Simulation summary

orthorhombic samarium aluminate by GGA-PBE -> volume 11 Å³/atom; vs experimental value: volume = 10.46 Å³/atom (diffraction)
cubic ZrB12 (zirconium dodecaboride) (Fm-3m) by PBEsol, at 300 K with vibrations, on the crystal relaxed again in that -> volume 8 Å³/atom; vs experimental value: volume = 7.81 Å³/atom (140 K, diffraction)
orthorhombic CaZn2 (Imma) by r²SCAN+D4 -> volume 20 Å³/atom
tetragonal UAs2 (uranium diarsenide) (P4/nmm) by LDA -> volume 20 Å³/atom; vs experimental value: volume = 21.15 Å³/atom (diffraction)
tetragonal K3NaSn3Se8 (P4/nbm) by PBE0 -> volume 32 Å³/atom
rhombohedral lanthanum aluminate (R-3c) by vdW-DF3-opt2 -> volume 11 Å³/atom; vs experimental value: volume = 10.85 Å³/atom (diffraction)
cubic UAl3 (uranium trialuminide) (Pm-3m) by PBE+D3 -> volume 19 Å³/atom; vs experimental value: volume = 19.23 Å³/atom (diffraction)
monoclinic Li2In2GeSe6 (Cc) by rev-vdW-DF2 -> volume 26 Å³/atom; vs experimental value: volume = 25.68 Å³/atom (296 K, diffraction)
Cs2Ag2TiS4 (P42/mcm) by revPBE -> volume 31 Å³/atom; vs experimental value: volume = 27.35 Å³/atom (153 K, diffraction)
tetragonal Ca2ZnSi2O7 (P-42_1m) by LDA -> volume 12 Å³/atom; vs experimental value: volume = 12.80 Å³/atom (diffraction)
cubic CeRh3 (Pm-3m) by revTPSS -> volume 16 Å³/atom; vs experimental value: volume = 16.28 Å³/atom (diffraction)
orthorhombic Ba3ThSe7 (Imm2) by GGA-PBE -> volume 32 Å³/atom
orthorhombic ZrPt (Cmcm) by OFR2 -> volume 19 Å³/atom; vs experimental value: ZrPt (Pm-3m): volume = 18.13 Å³/atom (diffraction)
rutile titanium dioxide by RPBE -> volume 11 Å³/atom; vs experimental value: volume = 10.38 Å³/atom (diffraction)
rhombohedral VCl3 (vanadium(III) chloride) (R-3) by B3LYP -> volume 43 Å³/atom; vs experimental value: volume = 22.62 Å³/atom (diffraction)
cubic GdPdBi (F-43m) by BLYP -> volume 28 Å³/atom
InAs (indium arsenide) by PET-MAD (a learned potential that was trained on r²SCAN), at its own relaxed structure and not DFT's -> volume 28 Å³/atom; vs experimental value: volume = 27.79 Å³/atom (diffraction)
hafnium tin carbide MAX phase by BEEF-vdW -> volume 18 Å³/atom
hcp Dy (P63/mmc) by BEEF-vdW -> volume 32 Å³/atom; vs experimental value: volume = 31.52 Å³/atom (diffraction)
MnAl2O4 spinel (Fd-3m) by PBE0 -> volume 10 Å³/atom
NbMn2 (P63/mmc) by r²SCANh -> volume 16 Å³/atom
ZnO (zinc oxide) by PBE0 -> volume 12 Å³/atom; vs experimental value: volume = 11.90 Å³/atom (293 K, diffraction)
half-Heusler LuPtBi by revPBE+D3 -> volume 24 Å³/atom
cubic YB6 (yttrium hexaboride) (Pm-3m) by r²SCAN+D4 -> volume 10 Å³/atom